Computed values

At the r2SCAN level, CdZnSSe [P3m1] (under uniaxial strain of -2.4% in the [0001] direction) shows a softest optical mode frequency at q = 0 (negative if unstable) of 43.87 cm⁻¹.
According to PBE, PbFCl-type SrFBr (under uniaxial strain of -3% in the [110] direction) has a total (electronic + ionic) dielectric constant of 9.2.
According to PBEsol, Sn2GePb5 [P3m1] (under uniaxial strain of +1.5% in the [0001] direction) has a calculated energy gap of 0.00 eV.
In experiments on CsNaSnF6 (Pbcn), the volume is 17.40 Å³/atom (diffraction). According to SevenNet-l3i5 (machine-learned potential), CsNaSnF6 [P3m1] has a volume per atom of 18.8 Å³ per atom.
At the CHGNet 0.3.0 (machine-learned potential) level, barium iron tantalate [P4/mmm] (under uniaxial strain of -1.5% in the [110] direction) (remark: not the ground state) shows a volume per atom of 13.8 Å³ per atom.
According to SevenNet-0 (machine-learned potential), aluminum(III) oxide [R-3] (biaxially strained by -1.5% in the (0001) plane) has a strain-induced change in total energy of 6.994 meV per atom and an average in-plane normal stress (+ tensile, − compressive) of -8.338 GPa.
At the r2SCAN level, a two-dimensional structure of tin(II) oxide (+3% uniaxial strain along the shortest lattice vector, other dimensions fixed) shows an ionisation energy of 5.68 eV.
According to PBEsol, Al3Ge2 [P4/mbm] (remark: doubtful) has a D(E) averaged from about 0.2 eV below to about 0.2 eV above E_F of 0.435 states/eV per atom.
According to PBE+D3(BJ), VSSe [P-6m2] (+2% biaxial strain in the (0001) plane) has a volume per atom of 18.3 Å³ per atom.
At the PBE level, L12 Ni3Ge (pressurized to 8 GPa) (remark: without LO-TO splitting) shows a highest Γ-point phonon frequency of 304 cm⁻¹.
At the MACE-MPA-0 (machine-learned potential) level, potassium hexahydridoplatinate(IV) [Fm-3m] shows a compression modulus of 23 GPa.
According to PBE, a two-dimensional structure of AuCuO4Cl2 has an ionisation energy of 6.83 eV.